DFT (r2SCAN) run on wurtzite aluminum antimonide(11-20), 8.7 Å film finished: computed electronic band gap = 1.57 eV [experimental value: bulk AlSb (phase not stated): band gap = 1.6 eV (indirect, conduction minimum near X)]
DFT (r2SCAN) run on titanium orthosilicate (Cmmm) finished: computed electronic band gap = 1.49 eV
DFT-PBE run on RbO3Cl (R3m) finished: computed electronic band gap = 5.35 eV
DFT-PBEsol run on TaNb2CN2 (Immm) finished: computed electronic band gap = 0.00 eV
PBEsol+D3(BJ) run on Ga2SeS (R3m), 2D sheet, 3 layers finished: computed electronic band gap = 1.18 eV
DFT-PBEsol run on rhombohedral cesium germanium triiodide finished: computed electronic band gap = 0.53 eV [experimental value: band gap = 1.51 eV (20 K, band-edge photoluminescence peak)]
DFT-PBEsol run on CePt2Si2(100) (P4/nmm), 4.2 Å film finished: computed electronic band gap = 0.00 eV [experimental value: bulk CePt2Si2 (CaBe2Ge2 type, P4/nmm): band gap = 0 eV (a metal, no gap)]
rev-vdW-DF2 run on 1T'-tantalum ditelluride (C2/m) finished: computed electronic band gap = 0.00 eV [experimental value: band gap = 0 eV (metallic, no gap)]
optB88-vdW run on As2SSeCl2 (P21/m) finished: computed electronic band gap = 1.29 eV
mBJ run on Cd2TeSe (P-4m2) finished: computed electronic band gap = 1.61 eV
DFT-PBE run on rock-salt zinc oxide(001), 19.2 Å film finished: computed electronic band gap = 0.88 eV [experimental value: bulk ZnO (wurtzite, P63mc): band gap = 3.2 eV]
PBE+D3(BJ) run on Hf3ZrSe8 (P-3m1) finished: computed electronic band gap = 0.18 eV
hybrid DFT (HSE06) run on Si2GeSn (R3m), (11-20) surface, 8.2 Å film, hydrogen-capped finished: computed electronic band gap = 1.83 eV
hybrid DFT (HSE06) run on InGaSe2, 2D sheet finished: computed electronic band gap = 2.65 eV
PBE+D3(BJ) run on Bi3SbTe6 (Cm) (remark: doubtful: the gap is so narrow that the bands may be crossed or inverted) finished: computed electronic band gap = 0.14 eV
HSE06@PBE run on Ge2BiSb3Te8 (Pm) (remark: doubtful: the step to a band edge, which was taken from another method's bands, may not hold here) finished: computed electronic band gap = 0.44 eV
HSE06@PBE run on Ga5AlP6(010) (Cm), 17.3 Å film finished: computed electronic band gap = 1.71 eV
DFT-PBEsol run on β-zirconium (Im-3m) finished: computed electronic band gap = 0.00 eV [experimental value: band gap = 0 eV (β (bcc), metallic, no gap)]
MS2 run on ReWS4 (Pm), 2D sheet, 2 layers finished: computed electronic band gap = 0.00 eV
HSE06@PBE run on 2H-SiGe(10-10), 16.9 Å film, hydrogen-capped finished: computed electronic band gap = 1.26 eV [experimental value: Si0.5Ge0.5 (alloy, amorphous): optical gap = 1.43 eV (film, hydrogenated a-Si,Ge:H, about 50 at.% Ge, magnetron sputtered, Tauc plot)]
hybrid DFT (HSE06) run on In2TeSe (P6_3mc), 2D sheet, 1 layer finished: computed electronic band gap = 1.92 eV
DFT-PBE run on Li2CdSnGe2(11-20) (R3m), 8.9 Å film finished: computed electronic band gap = 0.00 eV
PBE+D3 run on β-germanium nitride(0001) (P6_3/m), 7.8 Å film finished: computed electronic band gap = 0.72 eV
DFT (LDA) run on W2S3Se (P21/m), sheet, 2 layers finished: computed electronic band gap = 1.34 eV
hybrid DFT (HSE06) run on theta-aluminum oxide(100), 5.8 Å film finished: computed electronic band gap = 5.86 eV [experimental value: bulk Al2O3 (θ, C2/m): band gap = 7.4 eV]
PBEsol0 run on Bi2TaNbO8 (Pm) finished: computed electronic band gap = 3.82 eV
hybrid DFT (HSE06) run on CsGaS2-mC16 (C2/c), (100) surface, 10.7 Å film finished: computed electronic band gap = 3.50 eV
WC run on GeSiN2O (Cm) finished: computed electronic band gap = 3.70 eV
DFT-PBE run on In5P2As2Sb(100) (I-4m2), 4.3 Å film finished: computed electronic band gap = 1.26 eV
HSE06@PBE run on SnSSe (Pm), 2D sheet, 2 layers finished: computed electronic band gap = 1.47 eV [experimental value: SnSSe (alloy, P-3m1): band gap = 1.59 eV (nanostructure, diffuse reflectance)]
PW91 run on La2Pd4Ga3Al3 (P6/mmm) finished: computed electronic band gap = 0.00 eV
LDA (VWN) run on ReSTe (R3m), 2D sheet, 4 layers finished: computed electronic band gap = 0.00 eV